Crystal & Symmetry & Case & Method & Remark & Result & experiment \\
\hline
WGeSi & Cmmm & - & PBEsol & - & lowest optical phonon at the zone centre (negative if imaginary) 127.8 cm⁻¹; electron-phonon coupling constant λ 0.117; electrons' mean free path at 300 K 25.93 nm & - \\
YIn3O6 & R3 & - & HSE06 & - & highest zone-centre vibration of the computed cell 611.7 cm⁻¹; energy of mixing from In2O3 and Y2O3 in the R-3c structure 11.25 meV/atom & - \\
MgCd3SSe3 & R3m & -1% biaxial strain in the (0001) plane & r²SCAN+rVV10 & - & calculated smallest direct gap 1.315 eV & - \\
K3Ag3P2 & R-3m & - & MACE-MPA-0 (machine-learned potential) & - & lowest optical phonon at the zone centre (negative if imaginary) 49.56 cm⁻¹ & - \\
Be2CuInS4 & I-42m & - & r2SCAN & - & electron effective mass 0.30 m_e & - \\
wurtzite indium(III) phosphide & P6_3mc & uniaxially strained by +0.75% along [1-100] & r²SCAN0 & - & calculated band gap 2.4 eV & InP (P63mc): band gap 1.42 eV (nanostructure, 300 K, photoluminescence) \\
V2CrFe & Fm-3m & - & PBEsol+DMFT & - & largest lasting moment of a d shell in the paramagnet 0.146 μB; largest instantaneous moment of a d shell 1.875 μB; mass enhancement of the quasiparticles 1.236 & - \\
PtAgC4N4 & Cmcm & - & r²SCAN+D3(BJ) & - & density of states within about 0.4 eV of the Fermi level 0.280 states/eV per atom & - \\
GdCuOSe & P4/nmm & +2.25% [100] uniaxial strain, lateral dimensions fixed & HSE06 & - & lowest optical phonon at the zone centre (negative if imaginary) 45.82 cm⁻¹ & - \\
ordered IrSn0.5Ge0.5Te4 & P-1 & - & HSE06 & - & formation energy -0.2 eV/atom & - \\
NaGaTe2 & I4/mcm & - & PET-OMAD-S (machine-learned potential) & - & volume 27 Å³/atom & - \\
Cs2PbBr6 & Fm-3m & - & TM & - & volume 35 Å³/atom & - \\
YInSTe & R3m & - & PBEsol on HSE06 bands + spin-orbit coupling & - & hole mobility at 300 K (mean over directions) 114.7 cm²/(V s); hole mobility at 300 K (in the basal plane) 86.99 cm²/(V s); hole mobility at 300 K (along c) 170.3 cm²/(V s) & - \\
ScSbSe3 & P2_1/m & - & mBJ & - & calculated band gap 0.9 eV & - \\
Al5C3N & P63mc & +1% uniaxial strain along [11-20] & PET-OMAD-S (machine-learned potential) & - & energy relative to the unstrained cell 0.864 meV/atom; uniaxial stress, positive in tension 2.463 GPa & - \\
Cu2CdSnSe3Te & Cm & biaxially strained by -1.5% in the (010) plane, cell otherwise fixed & r²SCAN0 & - & calculated smallest direct gap 1.486 eV & - \\
Sc8LiMg3 & Cm & - & PBEsol & - & calculated band gap 0.0 eV & - \\
V2AlZn5 & C222 & - & r2SCAN & without LO-TO splitting & highest zone-center phonon 294 cm-1 & - \\
hcp zinc metal & P6_3/mmc & relaxed from Cmcm & r²SCAN+D3(BJ) & - & resistivity times mean free path, ρλ (in the basal plane) 10.42 10⁻¹⁶ Ω m²; resistivity times mean free path, ρλ (along c) 7.365 10⁻¹⁶ Ω m²; energy relative to the hcp structure 0.00 meV/atom & - \\
AlVCl6 & R-3 & - & PBEsol+SOC & - & density of states within about 0.4 eV of the Fermi level 0.456 states/eV per atom; largest spin moment on one atom 1.885 μB; largest orbital moment on one atom, in size 0.048 μB & - \\
Mg2BeHg3Te6 & P3m1 & - & r2SCAN & - & formation energy -0.5 eV/atom & - \\
K2ThBr6 & P-31m & uniaxially strained by +2% along [11-20] & HSE06+D3(BJ) & doubtful: the k-points may have missed a band edge, or a crossing of bands & calculated band gap 5.6 eV & - \\
ordered CaZn0.25Cd0.75Si & Imm2 & - & PBEsol & - & volume 22 Å³/atom & - \\
Y6Al2O & Fm-3m & - & WC & doubtful: it includes the strain energy of another functional's geometry & formation energy -0.9 eV/atom & - \\